DFT results

AlCsTe2 (Ama2, orthorhombic) by EV93 => calculated band gap 2.38 eV
Ga2In2P3Sb (Amm2, orthorhombic) by HSE06 hybrid DFT => calculated band gap 0.28 eV
Al2CuAsSe2 (I-4m2, tetragonal) by TASK => calculated band gap 1.82 eV
Hf2N2S (P-3m1, trigonal), at a pressure of 2 GPa by HSE06 hybrid DFT => calculated band gap 1.82 eV
Cd3MgTe4 (P3m1, trigonal), cell parameters taken from MgZn3Te4 by HSE06 hybrid DFT => calculated band gap 2.33 eV
Sr2CrNbO6 (C2/m), +3% uniaxial strain along [010], other dimensions held by PBEsol+DMFT (remark: not the ground state) => calculated band gap 2.23 eV; vs measured: unstrained Sr2CrNbO6 (Fm-3m): band gap 2.36 eV (diffuse reflectance)
Al4CoAg3 (P4/mmm, tetragonal) by LDA (VWN) => calculated band gap 0.00 eV
Hg2Mn2STe3 (R3m, rhombohedral) by HSE06 hybrid DFT => calculated band gap 0.00 eV
SnPtS2Te2 (P3m1) by HSE06+D3(BJ) => calculated band gap 0.00 eV
RuLaBa2O6 (R-3, rhombohedral), (0001) plane strained biaxially by -0.75% by DFT-LDA (remark: not the ground state) => calculated band gap 0.00 eV
AuNaTe (F-43m, cubic) by mBEEF => calculated band gap 0.00 eV
Ti3Zr3C4 (C2, monoclinic) by DFT (PBEsol) => calculated band gap 0.00 eV
zinc-blende LiF (F-43m, cubic) by DFT (PBEsol) => calculated band gap 7.72 eV; vs measured: LiF (Fm-3m): band gap 14.0 eV
galena (PbS) (Fm-3m), +0.5% uniaxial strain along [110] by r2SCAN meta-GGA => calculated band gap 0.66 eV; vs measured: unstrained PbS (cubic, Fm-3m): band gap 0.41 eV (298 K)
PtTa7 (I4/mmm, tetragonal) by r2SCAN meta-GGA => calculated band gap 0.00 eV
H2HgNCl (Pmma, orthorhombic) by GW (G0W0 from HSE06) => calculated band gap 5.11 eV